With r²SCAN+rVV10, we obtain for InNd2Te [R-3m, rhombohedral] (remark: 4f moments left out) a net magnetic moment of 0.00 μB per atom.
With the study of doping limits (r²SCAN, against HSE06's band edges), we obtain for Hf2O15Pb5Ti3 [Pmm2, orthorhombic] a n-type doping limit below the conduction-band bottom of 0.95 eV and a p-type doping limit above the valence-band top of 0.70 eV.
Calculations on a (130)-oriented surface of C2Nb4Si [Cmcm, orthorhombic] with BEEF-vdW, on RPBE's structures yield an adsorption energy of H by BEEF-vdW of -1.05 eV.
Calculations on CeMgSn [Pnma, orthorhombic] with PBEsol yield a net magnetic moment of 0.42 μB per atom.
Calculations on the neutral point defect v_Ga in C4GaV8 [C2/m, monoclinic] with LDA yield a change of the net moment by a vacancy of 0.00 μB.
Calculations on YSb3Te6 [P21/m] with r²SCAN+rVV10 yield a density of 6.08 g/cm³, an energy above competing phases of 33 meV/atom and a cohesive energy of 3.26 eV/atom.
Calculations on CdHgMg2Se4 [I-42m, tetragonal] with HSE06 yield a theoretical band gap of 1.98 eV.
With r²SCAN, we obtain for a (021)-oriented surface of GaGe3Ni2 [C2221, orthorhombic] (spin polarization neglected) a surface energy of 1.12 J/m².
Calculations on the point defect As_S in ordered GeSe0.25S0.75 [P-1, triclinic] with the study of a defect (r²SCAN+rVV10, against HSE06's band edges) yield a defect's formation energy in mid-gap, under the growth that favours it of 0.52 eV.
Calculations on a (201)-oriented surface of ordered Nb3In0.5Al0.5 [Pm-3, cubic] with r²SCAN yield a work function of 4.23 eV.
With r²SCAN, we obtain for the (101) surface of BaPdSn3 [I4mm] a surface energy of 0.72 J/m².
Calculations on In4Se3 (tetraindium triselenide) [Pnnm, orthorhombic] (spin polarization neglected) with r²SCAN+rVV10 yield a theoretical least direct gap of 0.43 eV. Experiment gives In4Se3 (Pnnm) a band gap of 0.65 eV.
Calculations on the point defect H_i in GeNi6Pr12 [Im-3, cubic] with r²SCAN (remark: 4f moments left out) yield a binding energy of one added H atom of 0.81 eV, a volume that one added H atom takes up of 1.1 Å³ and a change of the cell's net moment with one H atom added of 0.00 μB.
With r²SCAN, we obtain for UAlGe2 [P4/mmm] a net magnetic moment of 0.00 μB per atom.
With r²SCAN, we obtain for a (201)-oriented surface of Ba7CrO16 [Cm, monoclinic] a surface energy of 0.32 J/m².
With r²SCAN, we obtain for ordered Hf0.0625Zr0.9375O2 [I-42m, tetragonal] a shear modulus of 70 GPa and a Young's modulus of 187 GPa.
Calculations on Mn5FeCo6 [Cmmm] with r²SCAN yield a largest atomic moment of 3.07 μB, a magnetisation of 2.14 T, a size of the spin polarisation at Fermi level of 84 % and a lead of parallel spins over the best other order of 26 meV per magnetic atom.
With r²SCAN, we obtain for the (100) surface of W15MnB16 [C2] a surface energy of 3.29 J/m².
Calculations on BLaMoO6 [P21/c, monoclinic] with HSE06 yield a theoretical least direct gap of 5.36 eV.
Calculations on the neutral point defect V_Cd in BeCdS2 [Pna21, orthorhombic] with r²SCAN yield a change of the net moment by a vacancy of 0.00 μB.
With r²SCAN, we obtain for a (001)-oriented surface of BaCu3Sb2 [C2/m, monoclinic] a surface energy of 0.53 J/m².
Calculations on As4CdGe2Mg [I-4, tetragonal] (start: r²SCAN) with GW (G0W0 from r²SCAN) yield a theoretical band gap of 1.20 eV.
Calculations on a (11-20)-oriented surface of Fe2Si (diiron silicide) [P-3m1, trigonal] (slab: large) with RPBE yield an adsorption energy of O by RPBE of -0.385 eV.
With r²SCAN+rVV10, we obtain for a (021)-oriented surface of BiCsKSn [Pbcm, orthorhombic] a work function of 1.95 eV.